Simulation summary

compound  case  functional  result  expt.
antipolar orthorhombic hafnium oxide  +1% [100] uniaxial strain  r²SCAN  lattice constant a 5.090 Å; lattice constant b 9.943 Å; lattice constant c 5.196 Å; density 10.63 g/cm³; mean distance to the nearest neighbour 2.070 Å; shortest distance from Hf to its first shell of neighbours 2.035 Å  HfO2 (Pbca): a = 5.06, b = 10.017, c = 5.228 Å (diffraction, on the paper's own axes); unstrained HfO2 (phase not stated): density = 10.2 g/cm³
wurtzite-derived Mg2PN3  +2.4% [010] uniaxial strain  HSE06  lattice constant a 9.657 Å; lattice constant b 5.777 Å; lattice constant c 4.642 Å; density 3.119 g/cm³; mean distance to the nearest neighbour 1.778 Å; shortest distance from P to its first shell of neighbours 1.615 Å  Mg2PN3 (Cmc21): a = 9.705 Å (powder X-ray diffraction, on the paper's own axes)